## MgCoO2 in Pmn21
r²SCAN results
remark: not the ground state
max. atomic spin moment m_s: 2.451 Bohr magnetons

## CsLuS2 in P63/mmc, neutral vacant Lu site (VLu), supercell of 32 atoms
GGA-PBEsol results
mean radial displacement of the defect's first coordination shell (positive outward): 0.157 Å
max. displacement of host atoms: 0.168 Å

## β-Si3N4 in P63/m, In substituting for Si, 1 in 12
SCAN results
remark: doubtful: it includes the strain energy of another functional's geometry
substitutional energy: 6.23 eV

## SiC in P63/mmc, (10-10) surface, 12.4 Å film
GGA-PBE results
mean NN distance: 2.012 Å
slab thickness d between the centres of the outermost atoms: 11.41 Å
shortest nearest-neighbor distance: 1.971 Å

## 1T-TiSe2, 2D slab, 2 layers thick
DFT-LDA results
electron work function: 5.58 eV

## Mn2SSe in P3m1
GGA-PBEsol results
remark: not the ground state
volume per atom: 23.0 Å3/atom

## TiSiO4 in I41md
GGA-PBE results
unit-cell parameter a: 6.249 Å
unit-cell edge length c: 5.746 Å
D_calc: 4.143 g/cm3
mean NN distance: 1.803 Å
shortest nearest-neighbor distance: 1.753 Å

## 3R-NbS2
rev-vdW-DF2 results
D(E) averaged from about 0.4 eV below to about 0.4 eV above E_F: 0.717 states/eV per atom

## Au3AgIn in P3m1, neutral vacant Au site (VAu) (next to 2 Ag, 6 Au and 3 In), supercell of 30 atoms
r²SCAN results
mean radial displacement of the defect's first coordination shell (positive outward): -0.158 Å
max. displacement of host atoms: 0.371 Å

## tetragonal HfO2, (100) slab, t_film = 16.2 Å
rev-vdW-DF2 results
remark: doubtful: it includes the strain energy of another functional's geometry
surface energy per unit area: 1.56 J m⁻²

## MgZn2O3 in C2/m, (100) surface, 13.4 Å film
DFT-LDA results
mean NN distance: 2.043 Å
slab thickness d between the centres of the outermost atoms: 11.85 Å
shortest nearest-neighbor distance: 1.990 Å

## HgMgZn4S4Se2 in Cm
r²SCAN results
D_calc: 4.838 g/cm3
mean NN distance: 2.386 Å
unit-cell parameter a: 20.62 Å
unit-cell parameter b: 3.943 Å
unit-cell edge length c: 6.525 Å
angle β between the conventional lattice vectors a and c: 90.23 deg

## HfMoO5 in Cm, (010) slab, t_film = 7.7 Å
GGA-PBEsol results
remark: doubtful: the cells may differ in a second way, such as a distortion that only some of them made, so their differences needn't come from the stated change
calculated energy gap: 2.09 eV

## GeSi2C2Sn in P3m1, (11-20) slab, t_film = 5.2 Å
GGA-PBE results
remark: doubtful: the gap is so narrow that the bands may be crossed or inverted
calculated direct band gap: 0.074 eV

## Zn3SiSe in P3m1, 2D slab, 2 layers thick
r²SCAN+D3(BJ) results
energy of cleavage: 0.42 J m⁻²

## Si2N2O in Cmc21
GGA-PBEsol results
G_H: 92.72 GPa
Young's modulus (Voigt–Reuss–Hill average): 223.0 GPa
Poisson's ratio (Hill): 0.202
v_L (polycrystal): 9.457 km s⁻¹
polycrystalline shear wave velocity: 5.777 km s⁻¹
Debye temperature derived from elastic moduli: 830.1 K
observed: shear modulus 92 GPa (ceramic, hot-pressed), Young's modulus 216.5 GPa (polycrystal, 100% dense, ultrasonic pulse-echo overlap and resonance), Poisson's ratio 0.2 (ceramic, hot-pressed)